DFT results

Task: estimate the LDA result for neutral V_{Na} in NaFeAs (sodium iron arsenide) [No. 129] (24-atom cell, from the pure elements).
Answer: formation energy 1.03 eV

Task: estimate the PBEsol result for LiAuSn2 [P-3m1].
Answer: density of states within about 0.4 eV of the Fermi level 0.360 states/eV per atom

Q: What does PBEsol give for HfZrSi2(010) surface [No. 14] (13.8 Å film)?
A: The work function is 2.78 eV.

Q: What does PBEsol give for MoGeC2 [No. 156]?
A: The theoretical band gap is 0.00 eV.

Q: What does MACE-MPA-0 (machine-learned potential) give for Co3Pt2Cu3Al8 [No. 25]?
A: The volume is 12.8 Å³ per atom.

Task: estimate the AM05 result for YThNi4B4C2 [No. 65].
Answer: theoretical band gap 0.00 eV

Experimentally, PbF2 (Pnma) has a volume of 15.91 Å³/atom (diffraction).
Q: What does PBEsol give for cotunnite-type lead fluoride?
A: The volume is 15.7 Å³ per atom.

Task: estimate the PBEsol result for SnGe2SiO8 [No. 6].
Answer: volume 9.7 Å³ per atom